Computed values

## Ba2RuH6 [Fm-3m]
PET-OMAD-S (machine-learned potential) results
average volume per atom: 14.0 Å3/atom

## MgSc$_2$O$_4$ [R3m, no. 160]
PET-OMat-S (machine-learned potential) results
average volume per atom: 12.2 Å3/atom

## PtPdCuSn [I$\bar{4}$m2, no. 119]
LDA results
average volume per atom: 14.8 Å3/atom

## TlGa3Al2N6 [P3m1]
SevenNet-0 (machine-learned potential) results
average volume per atom: 12.3 Å3/atom

## BaZnIn3 [I-4m2]
PBEsol results
average volume per atom: 27.0 Å3/atom

## CsRbTlInO$_4$ [P2/m, no. 10]
r²SCAN results
average volume per atom: 16.9 Å3/atom

## CuSnBi [P6$_3$mc, no. 186]
LAK results
remark: doubtful: it relaxed to a cell whose proportions differ from the given one's by over 8%
average volume per atom: 29.2 Å3/atom

## rock salt scandium monosulfide [Fm$\bar{3}$m, no. 225]
AM05 results
average volume per atom: 17.1 Å3/atom
observed: volume = 17.23 Å³/atom (diffraction)

## SrNi$_2$As$_2$ [I4/mmm, no. 139]
TPSS results
average volume per atom: 18.0 Å3/atom

## SrZn$_2$SiAs [I4mm, no. 107]
r²SCAN+rVV10 results
average volume per atom: 20.0 Å3/atom

## CdAs2 [I4122]
PET-OMat-S (machine-learned potential) results
average volume per atom: 26.6 Å3/atom

## Hf2Pt2Se7Te [P3m1], at 2 GPa
r²SCAN+rVV10 results
average volume per atom: 22.8 Å3/atom

## ordered Ta$_{0.5}$Nb$_{0.5}$Zn [P4/mmm, no. 123]
PBEsol results
average volume per atom: 15.5 Å3/atom

## Ti2CuAl3 [R-3m], +0.75% biaxial strain in the (11-20) plane
PBEsol results
average volume per atom: 15.0 Å3/atom

## CaMgVI6 [P312], +2% biaxial strain in the (0001) plane
HSE06+D3 results
average volume per atom: 38.0 Å3/atom

## marcasite-type ruthenium diarsenide, +1% uniaxial strain along [001]
r²SCAN results
average volume per atom: 17.0 Å3/atom
observed: unstrained RuAs2 (Pnnm): volume = 16.61 Å³/atom (diffraction)

## ordered ZnS$_{0.8}$Te$_{0.2}$ [R3m, no. 160], at 3 GPa
r²SCAN+SOC results
average volume per atom: 20.4 Å3/atom

## Zn$_3$S$_2$Se [P3m1, no. 156], -1.5% biaxial strain in the (0001) plane
Stillinger-Weber (force field) results
average volume per atom: 20.5 Å3/atom

## PNO$_2$Br$_6$ [C2/m, no. 12]
HSE06+D3(BJ) results
average volume per atom: 25.0 Å3/atom

## Sb$_2$S$_2$Se [R$\bar{3}$m, no. 166]
LDA results
average volume per atom: 23.6 Å3/atom

## magnesium metasilicate (MgSiO$_3$) [C2/m, no. 12]
rigid-ion Morse (force field) results
average volume per atom: 10.2 Å3/atom
observed: MgSiO3 (Pbca): volume = 10.39 Å³/atom (diffraction)

## ordered RbMg$_{0.5}$Cd$_{0.5}$As [P$\bar{4}$m2, no. 115]
PBEsol+D3(BJ) results
average volume per atom: 26.7 Å3/atom

## MnCu [P4/mmm, no. 123]
HSE06 results
remark: doubtful: it relaxed to a cell whose proportions differ from the given one's by over 8%
average volume per atom: 14.1 Å3/atom

## ordered In$_{0.5}$Al$_{0.5}$P$_{0.25}$As$_{0.75}$ [Fmm2, no. 42]
HSE06 results
average volume per atom: 24.8 Å3/atom

## CdGa$_4$Bi$_4$S [R3m, no. 160]
HSE06 results
average volume per atom: 30.8 Å3/atom

## BaPtAuGe$_2$ [I$\bar{4}$m2, no. 119]
PBEsol results
average volume per atom: 21.7 Å3/atom

## Fe2P-type CoNiP
SCAN+rVV10 results
average volume per atom: 10.4 Å3/atom

## Y$_3$LuAg$_2$O$_4$ [Amm2, no. 38]
MACE-MPA-0 (machine-learned potential) results
average volume per atom: 18.4 Å3/atom

## Co$_5$Al$_4$Ge [P4/mmm, no. 123], +1% uniaxial strain along [001]
PBEsol results
average volume per atom: 11.4 Å3/atom

## Ru2Co [P63/mmc]
r²SCAN results
remark: doubtful
average volume per atom: 12.8 Å3/atom

## plattnerite (lead dioxide), -1.5% uniaxial strain along [100]
MACE-MPA-0 (machine-learned potential) results
average volume per atom: 14.8 Å3/atom
observed: unstrained PbO2 (P42/mnm): volume = 13.88 Å³/atom (diffraction)

## In$_5$N$_2$P$_2$Sb [R3m, no. 160]
HSE06 results
average volume per atom: 22.8 Å3/atom